| compound | symmetry | system | method | remark | result | measured |
|---|---|---|---|---|---|---|
| MgZn2O3 | P3m1 | - | HSE06@PBE | - | theoretical bandgap 2.9 eV | MgZn2O3 (alloy, P63mc): band gap = 3.99 eV (film, optical transmission) |
| ordered Cd₀.₅Hg₀.₅S | Pmn2₁ | - | PBE | - | ΔEf -0.4 eV per atom | - |
| rhombohedral BiI₃ | - | - | LDA | doubtful: it includes the strain energy of another functional's geometry | ΔEf -0.8 eV per atom | formation enthalpy = -151 kJ/mol (298 K) |
| Co₃TiN | Pm3̄m | - | LDA | - | density of states within about 0.4 eV of the Fermi energy 1.179 states/eV per atom; spin polarisation near the Fermi level -8.21 %; largest single-site spin moment (m_max) 0.635 μB | - |
| In2Ga3AlN6 | P3m1 | P substituting for N (site 6 of 6), 1 in 24 | PBEsol | - | substitution energy E_sub 1.8 eV | - |
| Ca₄PBiO | I4mm | neutral phosphorus-site vacancy (V_P), 35-atom cell, from the pure elements | PBE | - | defect formation energy 4.0 eV | - |
| ordered Mg₀.₅Zn₀.₅O | C2/m | (010) slab, 6.1 Å film | SevenNet-0 (machine-learned potential) | - | E_surf 1.7 J/m2 | - |
| Sn₃CuAu₂ | P6₃/mcm | silver on the copper site (Ag_Cu), 16.7% Ag | r2SCAN | - | density of states within about 0.4 eV of the Fermi energy 0.340 states/eV per atom | - |
| IrCoHfSi₂ | Cmme | (110) slab, 7.1 Å film | PBEsol | - | E_surf 2.3 J/m2 | - |
| cubic Laves phase Ni₂Zr | - | cobalt on the nickel site (Co_Ni), 1 in 16 | PBEsol | - | substitution energy E_sub 0.1 eV | - |
| Ni | - | (111) slab, 18.0 Å film | PBEsol | - | average nearest-neighbor distance ⟨dNN⟩ 2.438 Å; vertical distance between the film's topmost and bottommost nuclei 15.93 Å; smallest interatomic separation 2.427 Å | - |
| InSe | Pnnm | - | HSE06@PBE | - | theoretical minimum vertical band gap 1.658 eV | InSe (rhombohedral, R3m): smallest direct gap = 1.35 eV |
| V2AlC MAX phase | P63/mmc | Zn substituting for Al, 1 in 8 | r2SCAN | - | substitution energy E_sub 0.6 eV | - |
| SnGeSeTe | R3m | - | PBE | - | effective mass of electrons 0.36 m_0 | - |
| monoclinic AlGaO₃ | - | (100) slab, 11.5 Å film | LDA | - | theoretical minimum vertical band gap 3.265 eV | AlGaO3 (alloy, R-3c): band gap = 6.45 eV (film, XPS energy-loss onset) |
| W2Mo2Se5Te3 | P3m1 | neutral Mo-on-W antisite (next to 6 Se), 36-atom cell | HSE06@PBE | - | theoretical maximum bandgap in the neighbourhood of the Fermi energy 0.729 eV; theoretical ε(lowest unoccupied) − ε(highest occupied) 0.729 eV | - |
| cubic BAs | - | neutral native arsenic interstitial (Asᵢ), 32-atom cell | r2SCAN | - | total spin magnetic moment of the cell 1 μB; largest single-site spin moment (m_max) 0.303 μB | - |
| LiPd₂Mn | Fm3̄m | - | SevenNet-0 (machine-learned potential) | - | ΔEf -0.4 eV per atom | - |
| InAl2As2Sb | P3m1 | Se substituting for Sb, 11.1% Se | r²SCAN+rVV10 | - | theoretical maximum bandgap in the neighbourhood of the Fermi energy 0.360 eV; theoretical ε(lowest unoccupied) − ε(highest occupied) 0.000 eV | - |
| ScYN₂ | C2/m | (010) slab, 8.3 Å film | RPBE | - | theoretical minimum vertical band gap 0.314 eV | - |
| Zn₂Cd₃S₃Se₂ | R3m | - | PET-MAD-S 1.6+D3(BJ) (machine-learned potential) | - | volume per atom 24 A^3/atom | - |
| ordered GaTe₀.₅Se₀.₅ | P3m1 | atomically thin sheet, 3 layers | PBE+D3(BJ) | doubtful | IP 5.2 eV | - |
| ordered Al₀.₂₅Ga₀.₇₅N | Cm | (010) slab, 6.4 Å film | HSE06@PBE | - | theoretical minimum vertical band gap 3.177 eV | Al0.25Ga0.75N (alloy, P63mc): band gap = 3.95 eV (film, 106 nm, 300 K, spectroscopic ellipsometry) |
| CoTiSi | Pnma | (010) slab, 5.5 Å film | LDA | - | work function φ 4.4 eV | - |